At the SG4 level, Cs2NaLuF6 (Fm-3m) shows a computed electronic band gap of 6.16 eV.
At the PBEsol level, MgSiP2 (Cm) shows a formation energy from the elements of -0.35 eV/atom.
At the r²SCAN+D3(BJ) level, VZrS3Se (Cm) shows a lowest Γ-point phonon frequency excluding acoustic modes (imaginary reported as negative) of 63.47 cm-1.
At the HSE06 level, TiTa2 (I4/mmm) (remark: doubtful: it relaxed to a cell whose proportions differ from the given one's by over 8%) shows a V/N of 17.9 Å^3/atom.
At the PET-OMat-S (machine-learned potential) level, Mg4NbO5 (I4/m) shows a V/N of 10.4 Å^3/atom.
At the PBEsol level, AgBiF4 (P4/mmm) shows a G_VRH of 24.38 GPa, a polycrystalline Young's modulus (Hill) of 66.43 GPa, an elastic stiffness c11 of 138.1 GPa, an elastic stiffness c12 of 70.04 GPa and an elastic stiffness c13 of 53.93 GPa.
According to LDA, CuIn2 (P4/nmm) has a computed electronic band gap of 0.00 eV.
At the optPBE-vdW level, CsK2Au3Bi2 (R-3m) shows a formation energy from the elements of -0.45 eV/atom.
According to PBEsol, ordered PbS0.5Se0.5 (I-42d) has a computed E_g^dir of 0.526 eV. Experimentally, PbS0.5Se0.5 (alloy, Fm-3m) has a band gap of 0.33 eV (300 K).
At the WC level, YInGa2N4 (I-4) (remark: doubtful: it includes the strain energy of another functional's geometry) shows a formation energy from the elements of -0.57 eV/atom.
At the optB88-vdW level, Tl2TaSI5 (I4mm) shows a highest Gamma-point phonon wavenumber of the calculated cell of 472.2 cm-1.
According to PBEsol, La2InGe (Amm2) has a Poisson's ratio (Voigt–Reuss–Hill average) of 0.296, a longitudinal sound velocity v_l (polycrystalline) of 3.745 km s⁻¹, a polycrystalline shear wave velocity of 2.014 km s⁻¹ and a Debye temperature (elastic) of 218.7 K.
According to r²SCAN, Au3Tl2InO6 (C2/m) has a near-Fermi-level density of states (DOS, window half-width ≈ 0.4 eV) of 0.236 states/eV per atom.
According to PBEsol, Li4Ge4AsP3 (R3m) has a V/N of 18.4 Å^3/atom.
At the PBEsol level, Zn6ZrO8 (Fm-3m) shows a computed E_g^dir of 1.111 eV.
According to BLYP, Mg2PbGeBi4 (I-4) has a formation energy from the elements of -0.06 eV/atom.
At the PET-OMat-S (machine-learned potential) level, B19 WIr (remark: without LO-TO splitting) shows an ω_max(Γ) of 177 cm-1.
According to HSE06, zinc molybdate (P2/c) has a V/N of 11.0 Å^3/atom. Experimentally, ZnMoO4 (P-1) has a volume of 14.27 Å³/atom (diffraction).
At the r²SCAN+SOC level, Ba4Hg (I4/m) shows a V/N of 52.2 Å^3/atom.
According to HSE06, TeO2 (Fdd2) (+2% uniaxial strain along [010]) has a unit-cell parameter a of 8.095 Å, a b of 10.54 Å, a lattice constant c of 4.580 Å, a density of 5.424 g/cm3, an average distance from each atom to its closest neighbor of 1.872 Å and a minimum first-shell distance around O of 1.872 Å. In the lab, unstrained TeO2 (paratellurite, P41212) shows a density of 6 g/cm³ (293 K).
At the PBEsol level, MoGeP (P4/nmm) shows a K_0 of 179 GPa.
According to N12, AuIrO2 (P63/mmc) has an elastic stiffness c13 of 155.3 GPa, an elastic stiffness c33 of 299.4 GPa, an elastic stiffness c44 of 30.42 GPa, a Poisson's ratio (Voigt–Reuss–Hill average) of 0.381, a longitudinal sound velocity v_l (polycrystalline) of 4.326 km s⁻¹ and a polycrystalline shear wave velocity of 1.899 km s⁻¹.
At the B1WC level, Sr2Sc2O5 (C2/m) (at p = 5 GPa) shows a computed E_g^dir of 4.897 eV.
At the r²SCAN+rVV10 level, YAuZnIn (F-43m) shows a formation energy from the elements of -0.60 eV/atom.
According to PBEsol, SrRh2B2N (I4/mmm) (at p = 10 GPa) (remark: without LO-TO splitting) has an ω_max(Γ) of 1261 cm-1.
According to HSE06, SrMgSe2 (R-3m) (biaxial ε_∥ = +0.5%, (0001) plane) has a computed electronic band gap of 3.14 eV.
According to PET-OMAD-S (machine-learned potential), bcc strontium has a V/N of 51.1 Å^3/atom. Experiment gives Sr (Fm-3m) a volume of 56.32 Å³/atom (diffraction).
According to r²SCAN, GeSi5C6 (C222) has a density of 3.730 g/cm3, an average distance from each atom to its closest neighbor of 1.893 Å, a unit-cell parameter a of 4.391 Å, a b of 13.17 Å, a lattice constant c of 4.391 Å and an average Ge-site bond length (4 nearest neighbors) of 1.964 Å.
At the r²SCAN+D3(BJ) level, BiIn2SbTe6 (Pm) (biaxial ε_∥ = -3%, (001) plane) shows a ΔE vs. the undeformed cell of 14.81 meV atom⁻¹ and an average in-plane stress (tensile positive) of -2.510 GPa.
At the PBEsol level, MoRuNiAl (F-43m) shows a formation energy from the elements of -0.20 eV/atom.
According to SevenNet-l3i5 (machine-learned potential), K4AgCl5 (R-3m) has a formation energy from the elements of -1.69 eV/atom.
According to TASK, magnesium tungstate (I41/a) has a CBM effective mass of 1.61 m0.